Computed values

When InGa2AlO6 [Cm] (+2.25% shear strain between [001] and [010]) is calculated with PBE0@PBE, the theoretical minimum direct band gap is 4.641 eV.

We ran MS2 on a two-dimensional structure of TiBr3 (titanium(III) bromide) (-0.75% biaxial strain in its plane) (remark: doubtful: the run may have ended in a false, metastable or unconverged electronic or spin state) and found that its theoretical band-gap energy is 0.00 eV.

We ran DFT-LDA on HfN (hafnium(III) nitride) [P63/mmc] (started as NiAs type) and found that its theoretical band-gap energy is 0.00 eV. When HfN (Fm-3m) is measured, the band gap is 0 eV (a metal, no gap).

When Ga2AlP3 [P3m1] (on the lattice of Ga2AlAs3) is calculated with HSEsol, the theoretical minimum direct band gap is 1.654 eV.

When RuMg [P4/mmm] is calculated with DFT (PBE), the V/N is 15.6 Å³/atom.

We ran PBE+U on CoSeO3F [P21/c] and found that its ΔH_f is -1.46 eV per atom.

When Ge3Si3N8 [P-6] (+0.8% biaxial strain in the (0001) plane) is calculated with DFT (PBEsol), the ΔE vs. the undeformed cell is 2.031 meV atom⁻¹ and the average in-plane normal stress (+ tensile, − compressive) is 3.723 GPa.

When BiIn2GaO6 [R3] is calculated with r2SCAN meta-GGA, the Debye temperature (elastic) is 390.7 K.